According to GGA-PBEsol, CoCr2NiZn2 (space group Amm2, #38) has an average DOS within approximately ±0.2 eV of the Fermi level of 0.508 states/eV per atom.
At the LDA level, CrCsTe2 (space group R3m, #160) shows an atomic volume of 30 Å3/atom.
At the PET-OMat-S (machine-learned potential) level, Fe2GaInNi12 (space group I4/mmm, #139) shows an elastic modulus C44 of 110.2 GPa, a Poisson's ratio (Voigt–Reuss–Hill average) of 0.303, a longitudinal sound velocity v_l (polycrystalline) of 5.621 km/s, a v_t (polycrystal) of 2.989 km/s and a θ_D from the mean sound velocity of 439.2 K.
According to HSE, Br4PbTl2 (space group C2/m, #12) has an atomic volume of 38 Å3/atom.
Measurements on AlCo (Pm-3m) find a bulk modulus of 162 GPa (CsCl type). According to EAM (force field), beta-AlCo has a bulk modulus B_0 of 131 GPa.
As measured, PSc (Fm-3m) has a volume of 18.74 Å³/atom (diffraction). At the GGA-PBEsol level, NaCl-type PSc shows an atomic volume of 18 Å3/atom.
Experimentally, unstrained InSe (γ, R3m) has a band gap of 1.29 eV. According to GW (G0W0@r²SCAN), γ-InSe ((10-10) in-plane biaxial strain of -1.2%) has a calculated bandgap of 1.4 eV.
According to SCAN, BBe2H2KO3 (space group R32, #155) (remark: doubtful: it includes the strain energy of another functional's geometry) has a heat of formation of -1.9 eV/atom.
According to GGA-PBEsol, Al6MoW (space group C2/m, #12) (remark: doubtful) has a magnetic moment per atom of 0.0 μB per atom.
At the GGA-PBEsol level, Ag4CoNi3 (space group R3m, #160) shows an average DOS within approximately ±0.2 eV of the Fermi level of 1.080 states/eV per atom, a spin polarization around the Fermi energy of -64.02 % and a highest spin moment of any atom of 1.793 μ_B.
According to optB88-vdW, CGeSi6 (space group Amm2, #38) has an average DOS within approximately ±0.2 eV of the Fermi level of 0.077 states/eV per atom.
According to EAM (force field), Pt5Ni4Co (space group P4/mmm) has an atomic volume of 13 Å3/atom.
At the GGA-PBEsol level, wurtzite AlP ((0001) in-plane biaxial strain of -0.75%) (remark: without LO-TO splitting) shows an ω_max(Γ) of 440 cm-1.
According to vdW-DF-C09, Au4Ca2GaZn3 (space group P-4m2, #115) (remark: doubtful: it includes the strain energy of another functional's geometry) has a heat of formation of -0.5 eV/atom.
According to PBEsol+DMFT, FePt4Zn (space group P4/mmm, #123) has a largest local d moment surviving at long times in the paramagnet of 2.606 μ_B and a maximum equal-time d-shell moment of 2.825 μ_B.
At the GGA-PBEsol level, InTa8 (space group I4/mmm, #139) shows an atomic volume of 18 Å3/atom.